We ran PET-MAD-S 1.6 (machine-learned potential) on Cu2C3S3 [P-1] and found that its formation energy is -0.02 eV per atom.
We ran MACE-MPA-0 (machine-learned potential) on Re3Si [Fm-3m] and found that its formation energy is 0.10 eV per atom. In the lab, Re3Si (phase not stated) shows a formation enthalpy of -52.72 kJ/mol, or -0.1366 eV/atom.
We ran PET-OMat-S (machine-learned potential) on Fe3CoPt4 [C2/m] and found that its formation energy is -0.21 eV per atom.
We ran hybrid DFT (HSE06) on CaCo2Pb2 [I4/mmm] and found that its formation energy is 0.36 eV per atom.
When Au9Li2Cu [Cmmm] is calculated with DFT (PBEsol), the formation energy is -0.19 eV per atom.
We ran DFT (PBEsol) on Rh2NiAg3 [C2/m] and found that its formation energy is 0.27 eV per atom.
When Pr2O2S [P-3m1] is calculated with DFT (r2SCAN), the formation energy is -3.50 eV per atom. Measurements on it find a formation enthalpy of -3.612 eV/atom (powder, average of compiled experimental values).
When GaBSb2 [R3m] is calculated with DFT (LDA), the formation energy is 0.28 eV per atom.
We ran RPA@r²SCAN on Nb2VW [P4/mmm] (remark: doubtful: it includes the strain energy of another functional's geometry) and found that its formation energy is 0.02 eV per atom.
When PbZnTe2 [P4/mmm] is calculated with DFT (PBEsol), the formation energy is -0.14 eV per atom.
When LiRuS3 [R-3] is calculated with DFT (PBEsol), the formation energy is -0.51 eV per atom.
We ran r²SCAN+SOC on CsLi2Cl3 [P-4m2] and found that its formation energy is -2.11 eV per atom.
When Fe2Si8As3P5 [P1] (P1-type order, 47% pairs of dissimilar atoms) is calculated with hybrid DFT (HSE06), the formation energy is -0.15 eV per atom.
We ran DFT (PBEsol) on MoZrCN [P4mm] and found that its formation energy is -0.76 eV per atom.
We ran revTPSS on sulvanite Cu3NbS4 [P-43m] and found that its formation energy is -0.49 eV per atom.
We ran hybrid DFT (HSE06) on CaZrSiGeO7 [P1] and found that its formation energy is -2.94 eV per atom.